First-principles data

[PBE] CN₂Zr₃ (P3̄m1), neutral N vacancy, 24 atoms per supercell: mean radial shift ⟨Δr⟩ of the defect's first neighbours (negative if inward) = 0.056 Å, largest displacement of a host atom = 0.060 Å
[PBE] α-cristobalite silicon dioxide(001) (P4₁2₁2), slab thickness = 12.4 Å: average nearest-neighbor distance = 1.604 Å, slab thickness d between the centres of the outermost atoms = 11.63 Å, minimum nearest-neighbour distance = 1.523 Å
[r2SCAN] orthorhombic platinum silicide (Pnma): volume per atom = 15 Å³ per atom [experiment: volume 14.79 Å³/atom (diffraction)]
[PBE] B1 indium(III) nitride(001), slab thickness = 9.3 Å (remark: doubtful): E_vac − EF = 4.2 eV
[PW91] ordered In₀.₅Ga₀.₅N (Cm) (remark: doubtful: it includes the strain energy of another functional's geometry): E_form = -0.3 eV/atom
[PBEsol] Ti, (10-10) film, about 13 Å thick, with Ag for the outermost Ti: E_vac − EF = 4.4 eV
[PBEsol] ordered Ga₀.₂₅Al₀.₇₅N (P4̄3m), O atom occupying a N lattice site, 1 of 16 replaced: lattice constant a = 4.412 Å, average distance from the dopant site to its 4 nearest neighbors = 1.982 Å, per-atom volume change ΔV/V0 = 0.372 %
[PET-OMAD-S (machine-learned potential)] Bi7Sb (Pm), middle pair (remark: doubtful: the cell, or its vacuum, may be too small for this result): pair interaction energy E_int (negative values indicate attraction) = -0.006 eV
[MACE-MPA-0 (machine-learned potential)] PbS₄Se₂Sn₅ (Amm2): E_form = -0.4 eV/atom
[LDA] IrPtSi₂(100) (Pmn2₁), slab thickness = 7.1 Å (remark: doubtful: it includes the strain energy of another functional's geometry): surface energy = 2.3 J/m2
[PBEsol] MoC (molybdenum monocarbide) (P6₃/mmc), In atom occupying a Mo lattice site, 1 of 18 replaced: lattice constant a = 2.912 Å, length of lattice vector c = 5.665 Å, average distance from the dopant site to its 6 nearest neighbors = 2.313 Å, per-atom volume change ΔV/V0 = 1.559 %
[r2SCAN] BaZnAsF (P4/nmm), neutral As vacancy, 32-atom cell: mean radial shift ⟨Δr⟩ of the defect's first neighbours (negative if inward) = -0.154 Å, largest displacement of a host atom = 0.154 Å
[PET-OMat-S (machine-learned potential)] Fe₂PdPt (I4/mmm): minimum optical phonon frequency ω_min at the Γ point (imaginary modes negative) = 126.0 cm^-1
[PBEsol] WC-type niobium mononitride(112̄0), slab thickness = 8.9 Å: density of states within about 0.2 eV of the Fermi energy = 0.536 states/eV per atom
[SCAN] NaSbO₂ (sodium antimonite) (C2/c), (001) surface plane, slab thickness = 8.7 Å: E_vac − E_CBM = 2.6 eV
[GLLB-SC] Cd₆SSe₄Te (Cm): electron band mass = 0.10 m_0
[PBEsol] CSi₄(112̄0) (R3m), slab thickness = 3.5 Å: surface energy = 0.8 J/m2
[PBE+D3(BJ)] ordered Na₀.₅Li₀.₅NbBr₆ (Pc): E_form = -1.3 eV/atom
[PBEsol] chalcopyrite copper gallium selenide, neutral Cu vacancy, 32 atoms per supercell: mean radial shift ⟨Δr⟩ of the defect's first neighbours (negative if inward) = -0.134 Å, largest displacement of a host atom = 0.140 Å
[PBE] Be₅Zr (R32): bulk resistivity × MFP, c direction = 21.95 10⁻¹⁶ Ω m²
[r2SCAN] FeB-type HfSi (Pnma), (001) surface, 10.4 Å film: E_vac − EF = 4.1 eV
[LDA] HfGeO₄ (hafnium germanate) (I4₁/a), neutral O vacancy, 24 atoms per supercell, pure elements as reference (remark: doubtful: it includes the strain energy of another functional's geometry): E_form = 4.6 eV
[PBEsol] In (indium), (001)-oriented slab, approximately 9 Å thick, with Au on the outermost In sites: average nearest-neighbor distance = 2.773 Å, distance between the outermost atomic planes = 4.999 Å, nearest-neighbour distance from a substitution site to the rest of the slab = 2.773 Å
[PBEsol] MnP-type nickel monosilicide(110), slab thickness = 8.4 Å: E_vac − EF = 4.7 eV [experiment: NiSi (Pnma): work function 4.84 eV (approximate value)]
[PBE] KYF₄ (potassium yttrium tetrafluoride) (R3̄m) (remark: doubtful): directional harmonic mean hole mass ⟨1/mh*⟩⁻¹ = 4.380 m_0
[PBE+D3(BJ)] ordered InTe₀.₅Se₀.₅ (Cm), 2D sheet, number of layers: 1: theoretical bandgap energy = 1.5 eV
[PBE] B1 gallium(III) nitride(001), slab thickness = 12.8 Å: ionization potential = 4.7 eV [experiment: GaN (P63mc): ionisation energy 7.5 eV (p-type; sum of electron affinity and band gap)]
[PBEsol] tetragonal zircon bismuth orthovanadate: static dielectric constant κ = 35 [experiment: BiVO4 (monoclinic scheelite): static permittivity 68 (ceramic, at microwave frequency)]
[PBEsol] Ca2AgGa (Amm2): density of states within about 0.2 eV of the Fermi energy = 0.817 states/eV per atom, average electron speed at the Fermi level = 4.070 10⁵ m/s
[PBEsol] O₈PbSn₃(010) (Cmmm), slab thickness = 10.3 Å: ionization potential = 7.2 eV
[MACE-MPA-0 (machine-learned potential)] Al₅GaTi₆ (C2/m), neutral Ga-on-Al antisite defect (site 1 of 3), 36 atoms per supercell, pure elements as reference: E_form = -0.1 eV
[PBEsol] InN₃Sc₂ (C2/m): In–neighbour distance averaged over the 6 closest atoms = 2.284 Å